Simulation summary

brownmillerite Sr₂MnGaO₅ by r²SCAN+rVV10 => energy of formation -2.68 eV per atom
LiRuO3 [R32] by r²SCAN => energy of formation -1.45 eV per atom
SmZnThN₃ [R3m] by r²SCAN => energy of formation -1.29 eV per atom
ZrNbNi₂ [Pmma] by r²SCAN => energy of formation -0.26 eV per atom
La₂RhSn₄ [P-1] by r²SCAN => energy of formation -0.79 eV per atom
RbCoGe2O6 [P-31m] by r²SCAN+rVV10 => energy of formation -1.83 eV per atom
Sc₂BC₂ [I4/mmm] by PBE => energy of formation -0.58 eV per atom
Na₂ZnF₆ [Fm-3m] by r²SCAN => energy of formation -2.11 eV per atom
Be₃As₂ [P4₂/nmc] by r²SCAN => energy of formation -0.17 eV per atom
Sr₄FeO₅ [Pmmm] by r²SCAN => energy of formation -2.67 eV per atom
L21 Co₂CrAl by PBE => energy of formation -0.24 eV per atom
EuGa₂ [I4₁/amd] by PBE => energy of formation -0.55 eV per atom
Ruddlesden-Popper Cs₂CdCl₄ by r²SCAN+rVV10 => energy of formation -2.01 eV per atom [lab value: formation enthalpy = -1326 kJ/mol (powder, 298.1 K, solution calorimetry)]
Fe₈NiRh [P1] by r²SCAN => energy of formation -0.07 eV per atom
LaScN2 [P63/mmc] by HSE06 => energy of formation -1.56 eV per atom
WReC [P63/mmc], no spin by r²SCAN => energy of formation 0.04 eV per atom